Computed values

crystal & space group & case & method & remark & result & observed \\
\hline
Ga2AlSb3 & I-4m2 & - & PBE0@PBE & - & calculated smallest direct gap 1.297 eV & - \\
BaSrTi2O6 & P4/mmm, no. 123 & -0.75% biaxial strain in the (001) plane & PET-OMat-S (machine-learned potential) & - & energy relative to the unstrained cell 1.483 meV/atom; mean in-plane stress, positive in tension -2.531 GPa & - \\
KLaTi2O6 & P4/mmm, no. 123 & P4/mmm order with 67% unlike pairs & HSEsol & doubtful: it includes the strain energy of another functional's geometry & energy relative to the P4/mmm order with 33% unlike pairs 22.27 meV/atom & - \\
GeBi2Te4 & - & sheet, +1.6% uniaxial strain in its plane, at right angles to a shortest lattice vector, other dimensions held & HSE06@PBE & - & ionization energy 5.50 eV & - \\
wurtzite CuH & - & +1% biaxial strain in the (10-10) plane & GW (G0W0 from PBEsol) & - & calculated smallest direct gap 1.735 eV & - \\
γ-CuI & F-43m & - & GW (G0W0 from PBE) & - & calculated band gap 2.12 eV & band gap = 3.0 eV \\
CdI2 & R-3m & - & PBE+D3(BJ) & - & volume 35.6 Å³/atom & CdI2 (P3m1): volume = 35.45 Å³/atom (diffraction) \\
CdBr2 & - & isolated sheet & PBEsol & - & ionization energy 7.18 eV & - \\
MgZnO2 & P3m1, no. 156 & +2% biaxial strain in the (0001) plane & GW (G0W0 from PBE) & - & calculated band gap 3.34 eV & Mg0.5Zn0.5O (alloy): band gap = 4.5 eV (film, metastable solid solution) \\
Li2SbNbO6 & R-3, no. 148 & - & PBEsol & - & lowest optical phonon at the zone centre (negative if imaginary) 126.6 cm⁻¹ & - \\
rhombohedral Sb & R-3m & - & PBEsol & - & lattice constant a 4.327 Å; lattice constant c 11.05 Å; density 6.770 g/cm³; mean distance to the nearest neighbour 2.931 Å; shortest distance from Sb to its first shell of neighbours 2.931 Å; longest distance from Sb to its first shell of neighbours 3.297 Å & a = 4.31 Å (trigonal), density = 6691 kg/m³ (293 K) \\
Sn2GeSe6 & P-31m & +1.2% biaxial strain in the (0001) plane & LDA & - & calculated band gap 0.22 eV & - \\
W3MoS8 & Imm2, no. 44 & -2% biaxial strain in the (010) plane & r2SCAN & - & hole mass (harmonic mean over directions) 0.713 m_e & - \\
ScHO2 & Cmc21 & at 6 GPa & r2SCAN+D3(BJ) & - & lattice constant a 3.201 Å; lattice constant b 12.22 Å; lattice constant c 4.017 Å; density 3.295 g/cm³; mean distance to the nearest neighbour 1.534 Å; shortest distance from Sc to its first shell of neighbours 2.056 Å & ScHO2 (orthorhombic, Cmcm) at ambient pressure: density = 3020 kg/m³ \\
ε-FeSi & P213 & - & PBEsol & - & density 6.517 g/cm³; mean distance to the nearest neighbour 2.261 Å; lattice constant a 4.406 Å; mean distance from the Fe site to its 4 nearest neighbours 2.286 Å & density = 6.1 g/cm³, a = 4.487 Å (FeSi type) \\
Ga2NP & P3m1, no. 156 & +3% biaxial strain in the (0001) plane & SevenNet-l3i5 (machine-learned potential) & - & energy relative to the unstrained cell 15.19 meV/atom; mean in-plane stress, positive in tension 5.013 GPa & - \\
Cu2InAlO4 & P2/m & -2.4% biaxial strain in the (001) plane & PBE & - & lattice constant a 5.343 Å; lattice constant b 3.029 Å; lattice constant c 6.084 Å; density 5.879 g/cm³; mean distance to the nearest neighbour 1.908 Å; shortest distance from O to its first shell of neighbours 1.857 Å & - \\
ScGe & Fm-3m & - & LDA & - & volume 19.6 Å³/atom & - \\
Ag3CuI4 & P-43m & +1.6% biaxial strain in the (110) plane & HSE03 & - & calculated smallest direct gap 2.178 eV & - \\
LaTiAl2O6 & R32 & - & PBE & - & calculated band gap 0.00 eV & - \\
TiC & Fm-3m, no. 225 & on the lattice of HfC & PET-OMat-S (machine-learned potential) & without LO-TO splitting & highest zone-center phonon frequency 279 cm-1 & - \\
BaCaTi2O6 & P4/mmm, no. 123 & -0.8% uniaxial strain along [110] & r2SCAN & - & mean transverse strain 0.192 % & - \\
RbLiBi2O6 & R3, no. 146 & - & PBEsol & - & formation energy -1.08 eV/atom & - \\
GaInSb2 & P3m1, no. 156 & - & PET-OMAD-S (machine-learned potential) & - & volume 31.5 Å³/atom & - \\